Simulation summary

r2SCAN meta-GGA gives Sc16O15 (R-3m) a V/N of 11.4 A^3/atom.
r2SCAN meta-GGA gives Pd6LaCa5 (Cmmm) a calculated density of 6.11 g/cm^3, a decomposition energy ΔEd (compound minus competing phases) of 12 meV per atom, a cohesive energy of the solid of 3.94 eV/atom and a density of states at the Fermi energy of 0.27 per eV per atom.
When Zn3WN4 (Pmn21) is measured, the band gap is 4.0 eV (powder, diffuse reflectance). DD-RSH-CAM with spin-orbit coupling gives Zn3WN4 (Pmn21) a calculated bandgap of 4.25 eV.
r2SCAN meta-GGA gives TaPd5 (C2/m) a B0 of 207 GPa.
r2SCAN meta-GGA gives Zr5Ge4 (P41212) a mean E_vac for a set of vacancies of 2.13 eV.
HSE06 hybrid DFT gives WMg3N4 (Pmn21) a calculated smallest valence-to-conduction band separation at the same k-point of 5.02 eV, a calculated SOC-corrected band gap of 4.83 eV, a calculated density of 5.07 g/cm^3 and a decomposition energy ΔEd (compound minus competing phases) of -106 meV per atom.
r2SCAN meta-GGA predicts that zirconium dissolved at low concentration in V5SiC2 (I4/mcm) has a solution enthalpy ΔH_sol of zirconium of 0.69 eV, a Zr solution enthalpy at saturation of 1.59 eV and a volume change per Zr solute atom of 8.5 Å^3.
r2SCAN meta-GGA gives a Zr5N6(021) slab (C2/m) an E_ads(H) from r2SCAN of -0.76 eV.
r2SCAN meta-GGA predicts that Ti8Na3O16 (Pm) has a B0 of 152 GPa.
r2SCAN meta-GGA predicts that La8Ir24Al15Sn (Cmm2) has a calculated density of 12.22 g/cm^3, a decomposition energy ΔEd (compound minus competing phases) of 66 meV per atom, a cohesive energy of the solid of 6.29 eV/atom and a density of states at the Fermi energy of 0.58 per eV per atom.
HSE06 hybrid DFT gives WMg31C48 (Cm) a calculated bandgap of 1.33 eV.
a calculation of effective masses (r2SCAN on HSE06's structure, without spin-orbit coupling) predicts that SnCd2SiP4 (I-4) has an average hole effective mass of 0.58 m₀, a minimum eigenvalue of the hole effective-mass tensor of 0.51 m₀, a largest principal effective mass of holes of 0.63 m₀, a m*_DOS,h of 1.05 m₀, an energy separation between the highest and second-highest valence bands at the VBM k-point of 0.10 eV and a closest approach in energy of the top valence band to the next lower band around the VBM of 0.04 eV.